1. Al₃IrNiPt (No. 99): MS2 (remark: doubtful: the average over energy may be far from the value at the Fermi level itself, and can even change the other way) density of states within about 0.2 eV of the Fermi level 0.311 states/eV per atom
2. Fe₂NiPt (No. 10): GGA-PBE volume 12.8 Å³/atom
3. SnGe2Si5 (P3m1), at 6 GPa: LDA volume 20.2 Å³/atom
4. MnSe (No. 194), under 4 GPa pressure: GGA-PBEsol (remark: not the ground state; doubtful) lattice constant c 5.528 Å; vs expt.: MnSe (NiAs type, P63/mmc) at ambient pressure: a = 3.87, c = 6.3 Å (powder, 4.2 K, neutron diffraction)
5. VMoO5, sheet, -1% uniaxial strain in its plane, at right angles to a shortest lattice vector: SevenNet-l3i5 (machine-learned potential) energy relative to the unstrained cell -0.155 meV/atom, uniaxial stress, positive in tension 0.084 N/m
6. ScGa2N3 (Cm): GGA-PBEsol density 5.093 g/cm³, mean distance to the nearest neighbour 1.966 Å, lattice constant a 11.94 Å, lattice constant b 3.288 Å, lattice constant c 7.750 Å, β of the conventional cell 104.0 °
7. Ge₂Si (No. 119), -1% equibiaxial strain in (110): GGA-PBEsol computed smallest direct gap 0.317 eV
8. Al₂Ru (No. 139), -0.5% equibiaxial strain in (001): GGA-PBEsol energy relative to the unstrained cell 0.805 meV/atom, mean in-plane stress, positive in tension -1.681 GPa
9. W2SSeTe2 (P3m1), at 1 GPa: r²SCAN+rVV10 mean electron effective mass 0.48 m_e
10. cubic BaO₃Zr (No. 221), -1.6% equibiaxial strain in (110): GGA-PBE (remark: without LO-TO splitting) highest zone-center phonon frequency 518 cm-1; vs expt.: unstrained BaO3Zr (cubic perovskite, Pm-3m): highest zone-centre phonon 520 cm⁻¹ (ceramic, IR spectroscopy)
11. GeSi7 (R3), -4.5% biaxial strain in the (0001) plane: Tersoff (force field) volume 17.7 Å³/atom
12. YScGa4N6 (Cm), -0.8% biaxial strain in the (100) plane: r²SCAN volume 12.7 Å³/atom
13. Ti2GeSi (P4/mmm), at 8 GPa: GGA-PBE lattice constant a 2.766 Å, lattice constant c 7.538 Å, density 5.659 g/cm³, mean distance to the nearest neighbour 2.692 Å
14. S₂Se₂SiSn, 2D sheet: GGA-PBE (remark: doubtful) ionization energy 6.03 eV
15. 15R-ZnS (R3m), started as R3m (form 2): r²SCAN density 4.135 g/cm³, mean distance to the nearest neighbour 2.333 Å, lattice constant a 3.809 Å, lattice constant c 46.73 Å, shortest distance from Zn to another atom 2.332 Å; vs expt.: a = 3.82, c = 46.8 Å (15R, hexagonal axes); ZnS (phase not stated): density 4.1 g/cm³ (Ag-activated scintillator)
16. B4PN3 (P-43m): LDA computed smallest direct gap 1.685 eV
17. CMo₃N₅Zr₃ (No. 156): GGA-PBE density of states within about 0.4 eV of the Fermi level 0.543 states/eV per atom
18. alpha-Cs3Sb2Cl9 (P321), -1.5% biaxial strain in the (11-20) plane: GGA-PBE volume 35.3 Å³/atom; vs expt.: unstrained Cs3Sb2Cl9 (P321): volume 33.68 Å³/atom (diffraction)
19. Cu₂MnO₄Si (No. 7): PBE+U largest spin moment on one atom 4.570 μB
20. In2GaP3 (Cc): SevenNet-0 (machine-learned potential) formation energy -0.27 eV/atom
21. hcp Cu: r²SCAN (remark: without LO-TO splitting) highest zone-center phonon frequency 253 cm-1
22. Ca₂O₆SnZr (No. 87): rigid-ion Morse (force field) volume 12.9 Å³/atom
23. w-BN, +2.4% [1-100] uniaxial strain: GGA-PBE static dielectric constant 7.0; vs expt.: unstrained BN (phase not stated): static permittivity 4 (ceramic, 298 to 373 K, at 10 MHz)
24. N₂NbTi (No. 5): GGA-PBEsol mean distance from the Nb site to its 6 nearest neighbours 2.179 Å